Crystal & Space group & Functional & Remark & Result & measured \\
\hline
Sr2AmTiO6 & P4/mmm, no. 123 & r²SCAN & - & largest atomic moment 4.36 μB; magnetisation 0.00 T & - \\
LaFeSi & P4/nmm, no. 129 & r2SCAN+rVV10 & - & largest atomic moment 2.39 μB; magnetisation 0.00 T; size of the spin polarisation at Fermi level 0.00 %; lead of parallel spins over the best other order -145 meV per magnetic atom & - \\
GdTiSbO6 & P312, no. 149 & r2SCAN+U & the magnetic order is undecided & largest atomic moment 6.88 μB; magnetisation 0.71 T; lead of parallel spins over the best other order 0.0 meV per magnetic atom & - \\
CsTlMnCl4 & P4/nmm & r2SCAN+U+rVV10 & - & largest atomic moment 4.44 μB; magnetisation 0.00 T; lead of parallel spins over the best other order -32 meV per magnetic atom & - \\
Sr2IrO4 (distrontium iridium tetroxide) & I4/mmm, no. 139 & r²SCAN & the magnetic order is undecided & largest atomic moment 0.44 μB; magnetisation 0.11 T; size of the spin polarisation at Fermi level 67 %; lead of parallel spins over the best other order 0.0 meV per magnetic atom & Sr2IrO4 (I41/acd): saturation moment per atom 0.02 μB (weak ferromagnetic moment from spin canting, approximate); Sr2IrO4 (tetragonal layered perovskite, I41/acd): ordered moment 0.36 μB (single crystal, for Ir, single-crystal neutron scattering) \\
ErCrO4 & I41/amd, no. 141 & r²SCAN & 4f moments left out & largest atomic moment 0.81 μB; magnetisation 0.15 T; lead of parallel spins over the best other order 17 meV per magnetic atom & - \\
CaTiV(PO4)3 & R3c & r2SCAN+U & the magnetic order is undecided & largest atomic moment 1.51 μB; magnetisation 0.10 T; lead of parallel spins over the best other order 0.0 meV per magnetic atom & - \\
Ti2VGe2 & P4/mbm, no. 127 & r²SCAN & - & largest atomic moment 1.06 μB; magnetisation 0.00 T; size of the spin polarisation at Fermi level 0.00 %; lead of parallel spins over the best other order -14 meV per magnetic atom & - \\
CoSn(BO3)2 & R-3, no. 148 & r2SCAN+U & the magnetic order is undecided & largest atomic moment 2.66 μB; magnetisation 0.36 T; lead of parallel spins over the best other order 0.0 meV per magnetic atom & saturation moment per atom 0.213 μB (powder, in a saturating field, 1.8 K, saturation magnetization in fields up to 14 T) \\
KMn3O6 & Cm, no. 8 & r2SCAN+U & - & largest atomic moment 3.35 μB; magnetisation 0.00 T; lead of parallel spins over the best other order -8 meV per magnetic atom & - \\
FeCo4Al & C2/m, no. 12 & r²SCAN & - & largest atomic moment 2.99 μB; magnetisation 1.65 T; size of the spin polarisation at Fermi level 60 %; lead of parallel spins over the best other order 58 meV per magnetic atom & - \\
Pm5Ag3 & I4/mcm & r²SCAN & 4f moments left out; the magnetic order is undecided & largest atomic moment 0.13 μB; magnetisation 0.07 T; size of the spin polarisation at Fermi level 6 % & - \\